Cs2IF in No. 166 | diffusion Monte Carlo on cohesion (with LDA's fixed nodes) | atomisation energy per atom calculated with diffusion QMC 3.24 eV/atom
Ni2Rh2O5 in P321 | r2SCAN+U | magnetization M 0.00 Bohr magnetons per atom
Tm5ZrMnCo9Si2 in R3m | DFT (r2SCAN) | E_form -0.35 eV/atom
MnVO3 in Cc | r2SCAN+U | V/N 10.4 Å³/atom
NiCoIr2O6 in No. 1 | r2SCAN+U | V/N 10.5 Å³/atom
LiYFe2Te4 in No. 10 | DFT (r2SCAN) | calculated Eg (direct) 0.57 eV
AuCrF3 in No. 99 | r2SCAN+U | density ρ 6.91 g/cc | energy relative to competing phases 72 meV/atom | Fermi-level density of states 0.06 per eV per atom
SmCrCoSi2 in P4/nmm, (001) surface | DFT (r2SCAN) | surface energy σ 1.73 J/m2
Cu3HgMnSbO6 in P1 | DFT (HSE06) | Eg (HSE06 starting point for G₀W₀) 1.31 eV
K5HfO3N in No. 129 | DFT (r2SCAN) | site magnetic moment (max.) 0.89 μ_B | volume magnetization μ0M 0.00 T | lowest energy among non-FM spin configurations, referenced to FM -67 meV per magnetic atom
Li3InP2 in I-42d | DFT (r2SCAN) | magnetization M 0.00 Bohr magnetons per atom
orthorhombic perovskite strontium hafnium oxide in No. 62 | DFT (r2SCAN) | E_form -3.65 eV/atom [experiment: formation enthalpy -1784 kJ/mol (298 K, Kubaschewski's thermochemical tables)]
NaMnMoO5 in Cm | r2SCAN+U | V/N 13.8 Å³/atom
BaNi2Al in No. 62 | DFT (r2SCAN) | V/N 19.9 Å³/atom
Y2Mg4C3Se in No. 194 | DFT (r2SCAN) | V/N 16.1 Å³/atom
NaAgSn2F10·2H2O (10-1) in No. 12 | DFT (r2SCAN) (remark: may be polar) | surface energy σ 0.27 J/m2
pyrochlore Hg2Ru2O7 | HSE06+D3 | E_form -0.68 eV/atom
Hf5MnSn3 in No. 193 | DFT (r2SCAN) | V/N 20.5 Å³/atom
NaZnAl2N3 in P63/mmc | DFT (r2SCAN) | calculated Eg 0.45 eV
Li2ZnF4 in No. 227 | r2SCAN+U | magnetization M 0.00 Bohr magnetons per atom
CrTa17N9 in P1 | DFT (r2SCAN) | density ρ 15.12 g/cc | energy relative to competing phases 101 meV/atom | cohesion energy 7.65 eV/atom
Fe2ScVO6 in No. 146, start: HSE06 | DFT (HSE06) | Eg (HSE06 starting point for G₀W₀) 1.99 eV
zircon-type yttrium orthoarsenate in No. 141 | DFT (r2SCAN) | density ρ 4.81 g/cc | energy relative to competing phases -191 meV/atom | cohesion energy 5.68 eV/atom [experiment: density 4.85 g/cm³ (chernovite (zircon type))]
Ge2TaO6 in No. 14 | DFT (r2SCAN) | density ρ 7.68 g/cc | energy relative to competing phases 139 meV/atom | cohesion energy 5.76 eV/atom